First-principles data

Crystal, Symmetry, System, experimental value, Functional, Remark, Result
rhombohedral LaCoO3, -, "(11-20) surface plane, film thickness 5.4 Å", -, PBEsol, doubtful, "near-Fermi-level density of states (DOS, window half-width ≈ 0.2 eV) 0.555 states/eV per atom"
monoclinic gallium aluminum sulfide (GaAlS3), Cm, -, -, PET-MAD-S 1.6 (machine-learned potential), -, arithmetic mean of the Voigt and Reuss shear moduli 36.87 GPa; VRH-averaged elastic modulus E 95.38 GPa; ν_H 0.294; longitudinal sound velocity v_l (polycrystalline) 6.132 km/s; isotropic aggregate V_S 3.315 km/s; Debye temperature from elastic constants 412.1 K
Ru6Ga5Al, Pmmm, "neutral Ru vacancy (next to 8 Ga), 24-atom cell", -, r2SCAN, -, "near-Fermi-level density of states (DOS, window half-width ≈ 0.4 eV) 0.691 states/eV per atom"
tetragonal niobium phosphide (NbP), I41md, "Se dopant on a P site, sublattice concentration 1/18", -, SevenNet-0 (machine-learned potential), -, substitution energy E_sub 0.56 eV
trigonal ordered W0.5Mo0.5SSe, P3m1, "neutral Se vacancy (site 3 of 4), cell size N_atoms = 36", -, r²SCAN+D3(BJ), -, "avg. 1NN radial relaxation around the defect (+ outward, − inward) -0.034 Å; maximum change in position of a host atom 0.052 Å"
3R-MoSSe, -, -, "MoSSe (P3m1): optical gap 1.78 eV (film, 1 layer, 0 K, photoluminescence of the neutral exciton)", HSE06@PBE, -, calculated E_g 1.11 eV
manganite (HMnO2), -, "neutral H vacancy, cell size N_atoms = 32", -, PBEsol, doubtful, total magnetization of the cell 0.121 μ_B; maximum local spin moment 2.950 μ_B
monoclinic intermetallic Ir2Al9, P21/c, -, "a = 6.378 Å (X-ray diffraction, on the paper's own axes)", PBE, -, length of lattice vector a 6.395 Å; lattice parameter b 6.472 Å; cell parameter along the c axis 8.764 Å; density ρ 5.766 g/cc; average nearest-neighbor distance 2.539 Å; lattice parameter β (conventional cell) 95.00 deg
tetragonal ordered Ge0.5Si0.5C, I-42d, "(110) surface plane, 7.9 Å slab, dangling bonds saturated with H", -, HSE06@PBE, -, IP 5.42 eV
tetragonal rubidium zinc arsenide (RbZn4As3), P4/mmm, -, "a = 4.171, c = 10.355 Å (200 K, diffraction)", PBE, -, length of lattice vector a 4.218 Å; cell parameter along the c axis 10.49 Å
orthorhombic Ti4VCN4, Immm, "(001) surface plane, film thickness 7.4 Å", -, PBEsol, -, "near-Fermi-level density of states (DOS, window half-width ≈ 0.2 eV) 0.589 states/eV per atom"
orthorhombic tungsten rhenium sulfide (W3ReS8), Pmm2, "Cl dopant on a S site (site 4 of 4), 6.25% Cl-doped", -, PBE+D3(BJ), -, "near-Fermi-level density of states (DOS, window half-width ≈ 0.4 eV) 0.144 states/eV per atom"
hexagonal titanium chromium phosphide (TiCrP), P-62m, "(10-10) surface plane, film thickness 16.6 Å", -, PBE, doubtful, "near-Fermi-level density of states (DOS, window half-width ≈ 0.2 eV) 0.712 states/eV per atom"
tetragonal AuPS4, I-4, "(100) surface plane, film thickness 13.1 Å", -, r2SCAN, -, IP 6.04 eV
Na14Mn2O9, P-3, -, -, r2SCAN, -, maximum local spin moment 4.345 μ_B
hexagonal ZnSe, -, "(10-10) surface plane, film thickness 3.5 Å", "ZnSe (F-43m): surface energy 0.6 J/m² ((110) face, fracture energy, fracture experiments)", LDA, doubtful: it includes the strain energy of another functional's geometry, γ_surf 0.40 J/m²
CaMg2, P63/mmc, "neutral Mg vacancy (6-fold site), 36-atom cell", -, PBEsol, -, "near-Fermi-level density of states (DOS, window half-width ≈ 0.4 eV) 0.682 states/eV per atom"
alpha-PbO2-type SnO2, Pbcn, "(001) surface, 10.6 Å film", -, r2SCAN, doubtful: it includes the strain energy of another functional's geometry, γ_surf 1.76 J/m²
beta-InSe, -, "two-dimensional (2D) nanosheet, 1L nanosheet", "InSe (layered, R3m): electron affinity 4.45 eV (few layers)", LDA, -, electron affinity (EA) 4.46 eV
rhombohedral BiSbSe2Te, R3m, "two-dimensional (2D) nanosheet, 1L nanosheet", -, r²SCAN+rVV10, -, average electron effective mass 0.11 mₑ
monoclinic Te2GeO6, P21/c, "(010) surface plane, film thickness 6.9 Å", -, HSE06@PBE, -, electron affinity (EA) 3.66 eV
cubic ordered CdTe0.75Se0.25, P-43m, -, -, PBE, -, length of lattice vector a 6.493 Å
θ-Al2O3, -, "(100) surface plane, film thickness 17.4 Å", "bulk Al2O3 (θ, C2/m): band gap 7.4 eV", HSE06@PBE, -, calculated E_g 6.05 eV
B1 HfN, -, "(001) surface plane, film thickness 15.9 Å", -, PBE, -, average nearest-neighbor distance 2.234 Å; separation of the film's two opposite outermost atomic planes 13.78 Å; shortest nearest-neighbor distance 2.148 Å
monoclinic ordered Bi2S0.5Se2.5, C2/m, "two-dimensional (2D) nanosheet, thickness of 2 layers", -, HSE06@PBE, -, calculated E_g 0.86 eV
α-SnO, P4/nmm, "two-dimensional (2D) nanosheet, 1L nanosheet", -, MACE-MPA-0 (machine-learned potential), doubtful: it includes the strain energy of another functional's geometry, formation energy from the elements -1.35 eV atom⁻¹
monoclinic ordered Sn0.25Ge0.5Si0.25O2, Pm, -, -, BLYP, doubtful: it includes the strain energy of another functional's geometry, formation energy from the elements -1.72 eV atom⁻¹
rock-salt PbSe, Fm-3m, "(110) surface plane, film thickness 4.4 Å", PbSe (Fm-3m): electron affinity 4.2 eV, LDA, -, electron affinity (EA) 3.54 eV
cubic intermetallic LiIn, Pm-3m, "(110) surface plane, film thickness 4.7 Å", -, PET-MAD-S 1.6 (machine-learned potential), -, γ_surf 0.47 J/m²
orthorhombic yttrium scandium indium nitride (YSc2In2N5), Immm, "Si dopant on a N site (next to 2 In and 4 Sc), 4% Si-doped", -, PBE0, -, calculated occupied-unoccupied gap 1.495 eV; total magnetization of the cell 1 μ_B; maximum local spin moment 0.251 μ_B
orthorhombic vanadium oxide (V2O5), Pnma, "N dopant on an O site (site 2 of 4), sublattice concentration 1/20", -, PBE, -, length of lattice vector a 8.107 Å; lattice parameter b 6.541 Å; cell parameter along the c axis 7.850 Å; average distance from the impurity site to its closest neighbour 1.673 Å; relative change in volume per atom -4.051 %
fcc Ru, -, "(110) surface plane, film thickness 9.3 Å", "Ru (hexagonal close packed, P63/mmc): work function 4.71 eV", PBE, -, work function 4.38 eV